{"compound": "SnZn2Co3", "space_group": "#164", "method": "DFT (PBE)", "magnetization M [μ_B/atom]": 0.00}
{"compound": "ordered Ga0.4Al0.6N", "space_group": "#12", "method": "WC", "remark": "doubtful: it includes the strain energy of another functional's geometry", "formation energy from the elements [eV atom⁻¹]": -0.84}
{"compound": "MnBaS2O8", "space_group": "#148", "method": "MACE-MPA-0 (machine-learned potential)", "lowest zone-center optical phonon frequency (negative if imaginary) [1/cm]": 81.44}
{"compound": "InNa2H5", "space_group": "#123", "method": "DFT (PBEsol)", "crystal density [g cm⁻³]": 2.386, "mean distance to the closest neighbouring atom [Å]": 2.110, "lattice constant a [Å]": 5.569, "length of lattice vector c [Å]": 3.721, "mean distance between the sodium site and the 10 closest atoms [Å]": 2.724}
{"compound": "B13C2", "space_group": "#166", "method": "BLYP", "calculated energy band gap [eV]": 0.00}
{"compound": "Al5Cu2Ni2Rh", "space_group": "#99", "system": "ε_biax = +1% in the (001) plane, all other strains zero", "method": "DFT (PBEsol)", "density of states within about 0.2 eV of the Fermi energy [states/eV per atom]": 0.367, "energy difference ΔE with respect to the unstrained lattice [meV atom⁻¹]": 2.617, "average in-plane stress (tensile positive) [GPa]": 3.287}
{"compound": "SnSr2", "space_group": "#62", "method": "WC", "remark": "doubtful: the gap is so narrow that the bands may be inverted", "conduction-band effective mass [m₀]": 0.15}
{"compound": "Y2SrBaO5", "space_group": "#2", "system": "-0.75% (001) biaxial strain", "method": "DFT (PBEsol)", "volume per atom [A^3/atom]": 16.2}
{"compound": "Zn2KCsSb2", "space_group": "#164", "method": "PBEsol+D3", "volume per atom [A^3/atom]": 32.2}
{"compound": "C12H4Cl4S4", "space_group": "P21/c", "system": "at 2 GPa", "method": "DD-RSH-CAM", "calculated Eg (direct) [eV]": 4.253}
{"compound": "V3TaGe8", "space_group": "#71", "method": "DFT (r2SCAN)", "crystal density [g cm⁻³]": 8.478, "mean distance to the closest neighbouring atom [Å]": 2.656, "lattice constant a [Å]": 4.662, "lattice constant b [Å]": 8.255, "length of lattice vector c [Å]": 9.310, "mean distance between the tantalum site and the 10 closest atoms [Å]": 2.734}
{"compound": "Cu4Co5Ge2Sb", "space_group": "#156", "method": "OFR2", "density of states within about 0.4 eV of the Fermi energy [states/eV per atom]": 0.769, "electron spin polarization in an energy window around EF [%]": -44.63, "max. atomic spin moment ms [μ_B]": 1.519}
{"compound": "orthorhombic-I zirconium oxide", "space_group": "#61", "system": "+0.8% (001) biaxial strain", "method": "rigid-ion Morse (force field)", "volume per atom [A^3/atom]": 11.5, "lab value": "unstrained ZrO2 (P21/c): volume = 11.72 Å³/atom (diffraction)"}
{"compound": "Ni3Mg5O8", "space_group": "#166", "system": "uud state", "method": "HLE16", "magnetization M [μ_B/atom]": 0.12}
{"compound": "Cd3PbSeTe3", "space_group": "#25", "system": "ε_biax = +1% in the (001) plane, all other strains zero", "method": "DFT (r2SCAN)", "energy difference ΔE with respect to the unstrained lattice [meV atom⁻¹]": 1.424, "average in-plane stress (tensile positive) [GPa]": 0.754}
{"compound": "Au5Ni4", "space_group": "#139", "method": "DFT (r2SCAN)", "density of states within about 0.2 eV of the Fermi energy [states/eV per atom]": 1.006, "max. atomic spin moment ms [μ_B]": 0.518}
{"compound": "ordered Zr0.5Ti0.5Ir3", "space_group": "#225", "system": "uniaxially strained by +1.6% along [001]", "method": "DFT-LDA", "density of states within about 0.2 eV of the Fermi energy [states/eV per atom]": 0.704, "energy difference ΔE with respect to the unstrained lattice [meV atom⁻¹]": 2.933, "σ_uniaxial (tensile > 0) [GPa]": 4.276}
{"compound": "In3Rh4Sc", "space_group": "#166", "system": "+2.25% [1-100]/[0001] shear strain", "method": "DFT (r2SCAN)", "energy difference ΔE with respect to the unstrained lattice [meV atom⁻¹]": 1.668, "shearing stress [GPa]": 1.370}
{"compound": "Mg3BeS4", "space_group": "#215", "method": "DFT (PBEsol)", "remark": "without LO-TO splitting", "ω_max(Γ) [1/cm]": 478}
{"compound": "CdZnRu2Sc8", "space_group": "#139", "method": "PET-OMat-S (machine-learned potential)", "G_VRH [GPa]": 31.69, "VRH Young's modulus [GPa]": 82.53, "elastic constant C11 [GPa]": 113.7, "elastic constant C12 [GPa]": 53.06, "elastic constant C13 [GPa]": 57.06, "elastic constant C33 [GPa]": 75.79}
{"compound": "L-Ta3LiO8", "method": "MACE-MPA-0 (machine-learned potential)", "G_VRH [GPa]": 62.62, "VRH Young's modulus [GPa]": 154.9, "VRH Poisson's ratio": 0.237, "polycrystalline longitudinal sound velocity [km s⁻¹]": 4.796, "S-wave velocity of the polycrystalline material [km s⁻¹]": 2.817, "elastic Debye temperature θD [K]": 407.4}
{"compound": "CoRuSc4", "space_group": "#123", "system": "+0.5% (001) biaxial strain", "method": "DFT (PBEsol)", "volume per atom [A^3/atom]": 18.9}
{"compound": "MgPbSSe", "space_group": "#166", "method": "PET-MAD-S 1.6 (machine-learned potential)", "elastic constant C44 [GPa]": 41.77, "VRH Poisson's ratio": 0.262, "polycrystalline longitudinal sound velocity [km s⁻¹]": 4.173, "S-wave velocity of the polycrystalline material [km s⁻¹]": 2.370, "elastic Debye temperature θD [K]": 274.1}
{"compound": "BiAt3", "space_group": "R-3", "method": "r2SCAN+D3(BJ)", "elastic constant C13 [GPa]": 6.14, "elastic constant C33 [GPa]": 18.86, "elastic constant C44 [GPa]": 5.65, "VRH Poisson's ratio": 0.261}